Computed values

Calculations on a neutral In monovacancy (VIn) (next to 4 P) in orthorhombic ordered In0.625Ga0.375P0.75Sb0.25 (No. 42) (32-atom cell, from the pure elements) with DFT-PBEsol (remark: doubtful) yield a defect formation energy of 3.6 eV.

With PET-OMat-S (machine-learned potential), we obtain for a neutral Ge monovacancy (VGe) in tetragonal CaAu2GaGe (No. 129) (30-atom cell, from the pure elements) a defect formation energy of 0.9 eV.

With r2SCAN+SOC, we obtain for monoclinic Ba4PtP (No. 15) a density of states within about 0.4 eV of the Fermi level of 0.788 states/eV per atom.

With DFT-r2SCAN, we obtain for the (100) surface of Nb3N (Pnma) (8.2 Å film) a work function of 3.6 eV.

Calculations on MnAl6 (Cmcm) with DFT-r2SCAN yield a density of states within about 0.4 eV of the Fermi level of 0.314 states/eV per atom.

Calculations on the (001) face of orthorhombic NiB (No. 63) (7.4 Å film) with DFT-PBEsol yield a density of states within about 0.2 eV of the Fermi level of 0.338 states/eV per atom.

Calculations on Bi substituting for Te in CuInTe2 (I-42d) (1 in 16) with DFT-HSE06 (remark: doubtful: the moment doesn't fit the electron count, so bands are partly filled on this k-mesh) yield a computed widest gap near the Fermi level of 0.407 eV, a computed gap between filled and empty levels of 0.000 eV, a net spin moment of the cell of 0.750 μB and a largest spin moment on one atom of 0.146 μB. In the lab, undoped CuInTe2 (I-42d) shows a band gap of 0.93 eV (polycrystal, 295 K, diffuse reflectance).

Calculations on a neutral Se monovacancy (VSe) (next to 1 Cd and 3 Hg) in monoclinic ordered Cd0.6Hg0.4Se0.4Te0.6 (No. 8) (30-atom cell) with TPSS yield a computed widest gap near the Fermi level of 0.764 eV and a computed gap between filled and empty levels of 0.764 eV.

With DFT-PBEsol, we obtain for a (110) thin film of Ba3Ga2 (about 12 Å thick, with Ca for the outermost Ba) a mean distance to the nearest neighbour of 3.013 Å, a height between the outermost atoms of 9.837 Å and a distance from a replaced site to the nearest atom of the rest of the film of 3.101 Å.

With DFT-r2SCAN, we obtain for Zn at the Au position (ZnAu) in tetragonal CaPd2Au4 (No. 139) (1 in 16) a substitution energy of -0.3 eV.

With DFT-PBEsol, we obtain for the (001) face of orthorhombic V3Mo (No. 63) (8.6 Å film) a density of states within about 0.2 eV of the Fermi level of 1.175 states/eV per atom.

Calculations on Cr2PdTe6 (P-31m) with r2SCAN+rVV10 yield a lattice constant a of 6.777 Å, a lattice constant c of 5.842 Å, a density of 6.974 g/cm³, a mean distance to the nearest neighbour of 2.696 Å and a mean spacing of the layers of 5.842 Å.

With DFT-PBEsol, we obtain for Te substituting for Ca in CaCuO2 (P4/mmm) (1 in 8) a substitution energy of 5.2 eV.

Calculations on trigonal AlSnO3 (No. 162) with DFT-PBEsol yield a computed band gap of 2.0 eV.

Calculations on P at the O position (PO) (site 4 of 5) in monoclinic Bi2Se3O10 (No. 15) (1 in 20) with DD-r2SCANH yield a computed widest gap near the Fermi level of 3.488 eV, a computed gap between filled and empty levels of 3.488 eV, a net spin moment of the cell of 1 μB and a largest spin moment on one atom of 0.411 μB.

Calculations on the (100) face of tetragonal ordered In0.8Al0.2As (No. 82) (9.5 Å film) with DFT-PBEsol yield an electron affinity of 3.9 eV.